Calculated properties

GGA-PBE run on diamond-cubic germanium [Fd-3m] finished: Vickers hardness HV from an empirical formula = 6.749 GPa, polycrystalline longitudinal sound velocity = 4.856 km s⁻¹, polycrystalline shear wave velocity = 2.976 km s⁻¹, θD^el = 339.6 K; vs expt.: Knoop hardness 7.65 GPa, longitudinal speed of sound 5400 m/s, or 5.4 km/s, transverse speed of sound 3.1 km/s (293 K), Debye temperature 374 K (compiled low-temperature limit)
r²SCAN run on iron oxychloride (FeOCl), 2D sheet (remark: not the ground state) finished: max. atomic spin moment ms = 3.890 μ_B
BLYP run on InF2, 2D sheet finished: computed E_gap = 0.00 eV
GGA-PBEsol run on InAl2N3 [Cm] finished: a-axis length = 11.85 Å, unit cell dimension b = 3.237 Å, unit cell dimension c = 7.768 Å, volumetric mass density = 4.861 g/cc, avg. NN distance rNN = 1.931 Å, lattice angle β of the conventional cell = 104.8 °
vdW-DF-cx run on Pb2ZrGeO6 [I4mm], Amm2-ordered, unlike-pair fraction 100% (remark: doubtful: it includes the strain energy of another functional's geometry) finished: E_form = -2.14 eV atom⁻¹
GGA-PBEsol run on Cd2AsCl [P3m1], ε_[0001] = -2%, uniaxial finished: volume per atom = 28.4 Å³/atom
PET-OMAD-S (machine-learned potential) run on Pb3Ge7C2 [Cm] finished: E_form = 0.55 eV atom⁻¹
r²SCAN run on In5GaSe6, 2D sheet (remark: doubtful) finished: electron affinity χ = 4.21 eV